Calculated properties

DFT-LDA predicts that rhombohedral Sb in R-3m (remark: without LO-TO splitting) has a maximum zone-center phonon frequency (no LO-TO splitting) of 142 cm^-1. As measured, it has a highest zone-centre phonon of 150.8 cm⁻¹ (single crystal, 290 K, femtosecond pump-probe reflectivity). PET-MAD-S 1.6 (machine-learned potential) predicts that CdI2-type SiS2 in P-3m1 (remark: doubtful: it includes the strain energy of another functional's geometry) has a formation energy of -0.64 eV/atom. In the lab, SiS2 (Ibam) shows a formation enthalpy of -250.6 kJ/mol (298 K). PBE+D3(BJ) gives TiSnS3Se in P3m1, trigonal (+1.6% equibiaxial strain in (0001)) a strain perpendicular to the (0001) plane of -1.188 %. DFT-LDA predicts that MoSeTe in R3m has a formation energy of -0.50 eV/atom. HSE06 hybrid DFT gives LiAlH4 in I4_1/a, tetragonal a calculated minimum direct band gap of 4.901 eV. HSE06 hybrid DFT gives an atomically thin sheet of ZrTiP2Br2 (remark: doubtful: this k-mesh is coarse for a metal) a work function of 5.09 eV. DFT-LDA gives 4H-GeC (+1% equibiaxial strain in (0001)) an average volume per atom of 11.6 A^3/atom. DFT (PBE) predicts that L12 Pt3Ga has a DOS within ~0.2 eV of EF of 0.685 states/eV per atom, a mean carrier speed at the Fermi energy of 3.391 10⁵ m/s, a shear modulus (VRH average) of 79.65 GPa, an E_Hill of 212.8 GPa, a stiffness matrix element C11 of 298.1 GPa and a stiffness matrix element C12 of 175.2 GPa. DFT (PBE) gives BaCaTi2O6 in Fm-3m, cubic a unit-cell parameter a of 7.907 Å, a ρ of 4.960 g/cm3 and a mean nearest-neighbour distance of 2.140 Å. optB86b-vdW gives CoIr2Si6 in P-3m1, trigonal a DOS within ~0.2 eV of EF of 0.326 states/eV per atom. DFT (PBEsol) predicts that an atomically thin sheet of InGaSe2 has a formation energy of -0.48 eV/atom. GW (G0W0@PBE) gives Sc2GaAlN4 in P4/mmm, tetragonal a calculated bandgap energy of 1.04 eV.